First-principles data

With DFT-PBEsol, we obtain for SrCdIn$_2$Ge [I4mm, no. 107] a lowest optical-branch frequency at the BZ center (negative for an imaginary mode) of 27.41 cm-1.

When unstrained ZnAl2O4 (Fd-3m) is measured, the volume is 9.46 Å³/atom (diffraction). Calculations on ZnAl$_2$O$_4$ spinel (-2.25% uniaxial strain along [111]) with rigid-ion Morse (force field) yield a mean atomic volume of 9.2 Å³ per atom.

With DFT-PBEsol, we obtain for MgCN$_2$ [R-3m, no. 166] (-2% uniaxial strain along [11-20]) (remark: without LO-TO splitting) a highest phonon wavenumber at q = 0 (without LO–TO splitting) of 2153 cm-1.

With DFT-r2SCAN, we obtain for Zn4InGaO7 [P63/mmc] (-1.2% biaxial strain in the (0001) plane) a lowest optical-branch frequency at the BZ center (negative for an imaginary mode) of 25.00 cm-1, a mean high-frequency relative permittivity of 4.130 and an isotropically averaged refractive index n(λ → ∞) of 2.032.

With DFT (LDA), we obtain for Sr$_2$AgMg [P4/mmm, no. 123] a mean atomic volume of 30.1 Å³ per atom.

Calculations on GaBiCl$_6$ [P312, no. 149] with r²SCAN+D3(BJ) yield a mean atomic volume of 27.8 Å³ per atom.

As measured, HfPt3 (P63/mmc) has a volume of 15.83 Å³/atom (diffraction). With SCAN, we obtain for L12 HfPt3 [Pm-3m] a mean atomic volume of 15.5 Å³ per atom.

With DFT-HSE06, we obtain for Rb$_2$AuI [R-3m, no. 166] an E$_{form}$ of -0.95 eV/atom.

With MACE-MPA-0 (machine-learned potential), we obtain for Fe3Cu [I4/mmm] a mean atomic volume of 11.8 Å³ per atom.

Calculations on BeHgZn2S4 [I-42m, No. 121] with B3LYP+SOC yield a computed energy gap of 2.96 eV.

With DFT-r2SCAN, we obtain for YMnCoGe2 [F222] a net spin moment of 0.98 Bohr magnetons per atom.

With r²SCAN+D3(BJ), we obtain for Bi2Te3-type In$_2$Te$_3$ (+2.4% uniaxial strain along [0001]) a density of states N(E) averaged over approximately E$_F$ ± 0.2 eV of 0.274 states/eV per atom, an elastic strain energy of 1.315 meV atom⁻¹ and a stress along the uniaxial loading direction (positive for tension) of 0.546 GPa.

With DFT-PBEsol, we obtain for HgGa$_4$P$_4$Se [R3m, no. 160] (+1.5% biaxial strain in the (0001) plane, other dimensions held) an elastic strain energy of 5.243 meV atom⁻¹ and a mean in-plane stress σ$_∥$ (positive = tensile) of 2.521 GPa.

With r²SCAN+D3(BJ), we obtain for Sc$_3$Ru$_2$Al [P4/mmm, no. 123] an E$_{form}$ of -0.65 eV/atom.

Calculations on HfZrSi$_2$O$_8$ [I-4, no. 82] with DFT-r2SCAN yield a unit cell dimension a of 4.729 angstrom, a unit cell dimension c of 10.50 angstrom, a mass per unit volume of 6.420 g cm⁻³, a ⟨d$_{NN}$⟩ of 1.731 angstrom, a minimum distance from Zr to its nearest neighbors of 2.146 angstrom and a distance from zirconium to the furthest atom in its first coordination sphere of 2.271 angstrom.

With DFT-r2SCAN, we obtain for RhZn2In [I-4m2] a computed energy gap of 0.00 eV.

Calculations on CsLiTeBr5Cl [P1] with DFT-r2SCAN yield a static relative permittivity of 9.0.

Calculations on Sc$_2$InYN$_4$ [C2/m, no. 12] with PET-OMAD-S+D3(BJ) (machine-learned potential) (remark: without LO-TO splitting) yield a highest phonon wavenumber at q = 0 (without LO–TO splitting) of 611 cm-1.

Calculations on Cu2In [C2/c] with DFT-HSE06 yield a lowest optical-branch frequency at the BZ center (negative for an imaginary mode) of 49.04 cm-1.

Calculations on ZnCrF$_6$ [R-3, no. 148] (+2.4% uniaxial strain along [0001], other dimensions held) with DFT-r2SCAN yield a largest local magnetic moment (spin contribution) of 1.736 Bohr magnetons, an elastic strain energy of 2.135 meV atom⁻¹ and a stress along the uniaxial loading direction (positive for tension) of 2.371 GPa.

Calculations on MgCd$_5$S$_6$ [Cm, no. 8] (-2.4% biaxial strain in the (010) plane) with BEEF-vdW yield a mean atomic volume of 25.4 Å³ per atom.

Calculations on antifluorite Li$_2$Te [Fm-3m, no. 225] (-1.5% biaxial strain in the (001) plane, other dimensions held) with DFT-HSE06 yield a computed energy gap of 3.10 eV.

With rev-vdW-DF2+U, we obtain for PdAgO$_2$ [Pmna, no. 53] a mean atomic volume of 13.6 Å³ per atom.

With DFT-r2SCAN, we obtain for YWO4 [Cmmm] (-2% biaxial strain in the (001) plane) a unit cell dimension a of 6.664 angstrom, a length of lattice vector b of 6.802 angstrom, a unit cell dimension c of 3.350 angstrom, a mass per unit volume of 7.365 g cm⁻³, a ⟨d$_{NN}$⟩ of 1.988 angstrom and a minimum distance from O to its nearest neighbors of 1.872 angstrom.

With SCAN+rVV10, we obtain for Pt$_{10}$GaSn [P-1, no. 2] a density of states N(E) averaged over approximately E$_F$ ± 0.4 eV of 0.785 states/eV per atom.

With DFT-PBEsol, we obtain for As3Ba4BiInTl3 [Cm] an E$_{form}$ of -0.70 eV/atom.

With DFT-r2SCAN, we obtain for KAuI2 [C2/m] a mean atomic volume of 54.9 Å³ per atom.

With DFT-r2SCAN, we obtain for CoNiZn$_2$ [P4/mmm, no. 123] a density of states N(E) averaged over approximately E$_F$ ± 0.2 eV of 0.562 states/eV per atom and a mean carrier speed at the Fermi energy of 3.362 10⁵ m/s.

With LAK, we obtain for AuSn2Sb [R-3m] (+3% biaxial strain in the (0001) plane, other dimensions held) a density of states N(E) averaged over approximately E$_F$ ± 0.2 eV of 0.407 states/eV per atom, a mean carrier speed at the Fermi energy of 9.677 10⁵ m/s, an elastic strain energy of 12.55 meV atom⁻¹ and a mean in-plane stress σ$_∥$ (positive = tensile) of 2.170 GPa.

With AM05, we obtain for BaCuAs [P-6m2, no. 187] (on the lattice of BaCuP) a density of states N(E) averaged over approximately E$_F$ ± 0.2 eV of 0.362 states/eV per atom and a mean carrier speed at the Fermi energy of 1.974 10⁵ m/s.

Calculations on NiGe [P4/nmm, no. 129] with DFT-HSE06 (remark: without LO-TO splitting) yield a highest phonon wavenumber at q = 0 (without LO–TO splitting) of 279 cm-1.

With PET-MAD-S 1.6 (machine-learned potential), we obtain for Al5AsSb4 [R3m] (-2.4% biaxial strain in the (0001) plane, other dimensions held) an elastic strain energy of 13.90 meV atom⁻¹ and a mean in-plane stress σ$_∥$ (positive = tensile) of -3.446 GPa.